GFN1-xTB (tight binding) gives WSSe (Pm, monoclinic) (remark: doubtful: it relaxed to a cell whose proportions differ from the given one's by over 8%) a computed bandgap of 1.52 eV. Experiment gives WSSe (P3m1) an optical gap of 1.89 eV (film, 1 layer, 4 K, reflectance contrast and photoluminescence).
GGA-PBEsol predicts that Hg₂CdMgS₄ (Pmm2, orthorhombic) has a volume per atom of 24.5 Å³ per atom.
HSE06@PBE gives InGaSSe (Pmn21) a computed bandgap of 2.18 eV.
v2-sregTM predicts that GaAlAu₁₀Sr₂ (P4̄m2, tetragonal) (-3% uniaxial strain along [001]) has an average DOS within approximately ±0.4 eV of the Fermi level of 0.336 states/eV per atom.
HSE predicts that Ag₂RaSiS₄ (I222, orthorhombic) (+3.6% shear strain between [010] and [001]) has a mean nearest-neighbour (NN) spacing of 2.371 Å, a distance from silver to the closest atom in its first coordination shell of 2.521 Å and a maximum first-shell Ag–neighbour separation r_max of 2.526 Å.
r2SCAN+rVV10 predicts that W2Mo2SSe7 (P3m1) (+1.5% biaxial strain in the (0001) plane, other dimensions held) has a mean nearest-neighbour (NN) spacing of 2.524 Å, a distance from sulfur to the closest atom in its first coordination shell of 2.438 Å and a maximum first-shell S–neighbour separation r_max of 2.438 Å.
HSEsol predicts that Mg₂AsBiO₆ (R3, rhombohedral) has a volume per atom of 11.1 Å³ per atom.
rMS-RPBEl predicts that Au₂Rh₇ (P3̄1m, trigonal) (remark: doubtful: it includes the strain energy of another functional's geometry) has a formation energy from the elements of 0.13 eV atom⁻¹.
r²SCAN gives Cu₅MnAs (P4/mmm, tetragonal) (at 20 GPa) a net spin moment of 0.61 μB/atom.
GGA-PBEsol predicts that BiLuLa₃Sb₃ (Amm2, orthorhombic) (-0.75% biaxial strain in the (001) plane) has an average DOS within approximately ±0.2 eV of the Fermi level of 0.156 states/eV per atom, an energy relative to the unstrained structure of 1.290 meV atom⁻¹ and a mean in-plane stress (negative in compression) of -0.820 GPa.
GGA-PBEsol predicts that WMoIr2Co4 (Amm2) (-1% biaxial strain in the (001) plane) has a volume per atom of 12.2 Å³ per atom.
rev-vdW-DF2 predicts that Pt5SSe8Te (P3m1) (+0.75% biaxial strain in the (0001) plane) has a volume per atom of 20.7 Å³ per atom.